Calculated properties

| formula | symmetry | case | theory | remark | result | measured |
|---|---|---|---|---|---|---|
| Pt3Cu4 | I4/mmm | (100) surface, 6.8 Å film | HISS | doubtful: it includes the strain energy of another functional's geometry | surface energy 1.7 J m-2 | - |
| triclinic In₂AlSe₃ | P1 | - | MACE-MPA-0+D3(BJ) (machine-learned potential) | - | lowest zone-center optical phonon frequency (negative if imaginary) 41.40 cm⁻¹ | - |
| tetragonal AlAg₃Cu₂Co₂ | P4mm | - | r2SCAN | - | calculated band gap Eg 0.0 eV | - |
| rhombohedral FeCr₃Nb₂ | R3̄m | Sc incorporated on the Nb sublattice, substitution level 1/8 | r2SCAN | - | average DOS within approximately ±0.4 eV of the Fermi level 0.829 states/eV per atom; spin polarization ratio near the Fermi energy 27.54 %; net spin magnetisation per cell 12.17 Bohr magnetons; highest spin moment of any atom 2.505 Bohr magnetons | - |
| Ta2Au | Fmmm | - | r2SCAN+D3(BJ)-ATM+SOC | - | ΔHf -0.1 eV per atom | - |
| cubic gallium(III) antimonide | - | W incorporated on the Ga sublattice, substitution level 1/16 | r2SCAN | - | length of lattice vector a 6.138 Å; mean dopant–neighbour distance over the 4 closest atoms 2.634 Å; per-atom volume change ΔV/V0 0.319 % | - |
| rhombohedral TbCsS₂(112̄0) surface | R3̄m | 4.1 Å thick film | HSE06 | - | E_vac − E_CBM 1.8 eV | - |
| 9R-barium ruthenium trioxide | R3̄m | Bi incorporated on the Ru sublattice (site 1 of 2), substitution level 1/6 | r2SCAN | - | length of lattice vector a 5.754 Å; c lattice constant 23.00 Å; mean dopant–neighbour distance over the 6 closest atoms 2.307 Å; per-atom volume change ΔV/V0 6.790 % | - |
| CuAuYSi₂ | - | film, in (100) orientation,, approximately 10 Å thick, with Cd on the outermost Au sites | HISS | - | calculated band gap Eg 0.0 eV | - |
| L12 Rh₃Nb(111) surface | - | 11.1 Å thick film | r2SCAN+SOC | - | workfunction 4.9 eV | - |
| triclinic BiY₆P₂Te₃ | P1̄ | Zr incorporated on the Y sublattice (next to 1 Bi, 2 P and 3 Te), substitution level 1/18 | PBEsol | - | substitutional energy 1.2 eV | - |
| orthorhombic Ti₂HfSb(001) surface | Cmcm | 5.9 Å thick film | MS-PBEl | doubtful: it includes the strain energy of another functional's geometry | surface energy 1.9 J m-2 | - |
| tetragonal In₄TaTi₅(101) surface | P4/mmm | 11.7 Å thick film | r2SCAN | - | average DOS within approximately ±0.2 eV of the Fermi level 1.024 states/eV per atom | - |
| YNi2Al3 | P6/mmm | Ga substituting for Al (site 1 of 2), 1 in 18 | r2SCAN-L | doubtful: it includes the strain energy of another functional's geometry | substitutional energy 0.2 eV | - |
| hexagonal MnLa₄OS₆ | P6₃mc | - | r2SCAN | not the ground state | length of lattice vector a 9.516 Å; c lattice constant 6.857 Å | a = 9.477, c = 6.825 Å (153 K, X-ray diffraction) |
| WPt12 | Im-3 | neutral Pt vacancy, 26-atom cell | r2SCAN+SOC | - | average DOS within approximately ±0.4 eV of the Fermi level 0.971 states/eV per atom | - |